Simulation summary

We ran vdW-DF-C09 on a 2D sheet of monoclinic MoNbS4 (space group Cm) (2 layers) and found that its calculated electronic band gap is 0.00 eV.

When a (11-20)-oriented surface of trigonal PdRb2C2 (space group P-3m1) (10.9 Å film) is calculated with r2SCAN, the calculated electronic band gap is 1.31 eV. Measurements on PdRb2C2 (P-3m1) find an optical gap of 2.77 eV (at the absorption edge's inflection point, at an unstated temperature, by diffuse reflectance, on a powder).

When the (001) surface of CoRu (space group Cmcm) (7.8 Å film) is calculated with PBEsol, the calculated electronic band gap is 0.00 eV.

When a (110)-oriented surface of rutile-type silicon(IV) oxide (5.9 Å film) is calculated with PBE, the calculated electronic band gap is 4.26 eV. When bulk SiO2 (P42/mnm) is measured, the optical gap is 8.75 eV (single crystal, 290 K, optical absorption threshold).

When a (001)-oriented surface of rock-salt lutetium monobismuthide (space group Fm-3m) (9.2 Å film) is calculated with vdW-DF-cx, the calculated electronic band gap is 0.00 eV. When bulk LuBi (Fm-3m) is measured, the band gap is 0 eV (metallic, no gap).

When tetragonal Cu2YGe2 (space group I4/mmm) is calculated with r2SCAN, the calculated electronic band gap is 0.00 eV.

We ran r2SCAN on a (100)-oriented surface of tetragonal VHfSi (space group P4/nmm) (3.6 Å film) and found that its calculated electronic band gap is 0.00 eV.

When a (110)-oriented surface of zinc-blende mercury(II) sulfide (8.4 Å film) is calculated with PBEsol, the calculated electronic band gap is 0.71 eV. In the lab, HgS (F-43m) shows an optical gap of 0.54 eV (film, absorption edge from transmission and reflection).

When monoclinic ZnInSiN3 (space group Cc) is calculated with GW (G0W0 from PBEsol), the calculated electronic band gap is 2.66 eV.

We ran HSE06@PBE on tetragonal ZnBaPF (space group P4/nmm) and found that its calculated electronic band gap is 1.18 eV.

We ran PBEsol on triclinic Al3Ga2InAs4P2 (space group P1) and found that its calculated electronic band gap is 0.89 eV.

When tetragonal Li4SO (space group P4/mmm) is calculated with r2SCAN, the calculated electronic band gap is 3.28 eV.

When the (010) surface of Al5PAs3Sb (space group Imm2) (6.1 Å film) is calculated with HSE06, the calculated electronic band gap is 0.43 eV.

When a (110)-oriented surface of tetragonal HgNa2O2 (space group I4/mmm) (4.9 Å film) is calculated with HSE06@PBE, the calculated electronic band gap is 3.51 eV.

When CrAs (space group Pnma) is calculated with LDA, the calculated electronic band gap is 0.00 eV. Experimentally, it has a band gap of 0 eV (MnP type, a metal, no gap).

We ran PBE0 on tetragonal Ti2LaKO6 (space group I-42m) and found that its calculated electronic band gap is 4.22 eV.

When a (100)-oriented surface of orthorhombic Ga3PAsSb (space group Imm2) (8.2 Å film) is calculated with HSE06@PBE, the calculated electronic band gap is 1.25 eV.

We ran rVV10 on tetragonal ZnI2 (zinc(II) iodide) (space group P4_2/nmc) and found that its calculated electronic band gap is 1.94 eV. Experimentally, ZnI2 (I41/acd) has a band gap of 4.75 eV.

We ran HSE06@PBE on the (10-10) surface of wurtzite ZnSe (space group P63mc) (13.8 Å film) and found that its calculated electronic band gap is 2.66 eV. In experiments on bulk ZnSe (wurtzite, P63mc), the band gap is 2.83 eV.

We ran PW91 on orthorhombic ordered W0.75Mo0.25Si2 (space group Cmmm) and found that its calculated electronic band gap is 0.00 eV.

We ran PBE0 on a (11-20)-oriented surface of rhombohedral ordered InP0.6Sb0.4 (space group R3m) (4.3 Å film) and found that its calculated electronic band gap is 2.73 eV.

We ran PW91 on a (001)-oriented surface of tetragonal LuNaO2 (space group I4_1/amd) (10.1 Å film) and found that its calculated electronic band gap is 2.77 eV.

We ran PBE0@PBE on triclinic Ga2In3AlN6 (space group P1) and found that its calculated electronic band gap is 2.41 eV.

When a (11-20)-oriented surface of ilmenite-type zinc metagermanate (space group R-3) (10.0 Å film) is calculated with vdW-DF (remark: doubtful: the cells may differ in a second way, such as a distortion that only some of them made, so their differences needn't come from the stated change), the calculated electronic band gap is 1.99 eV.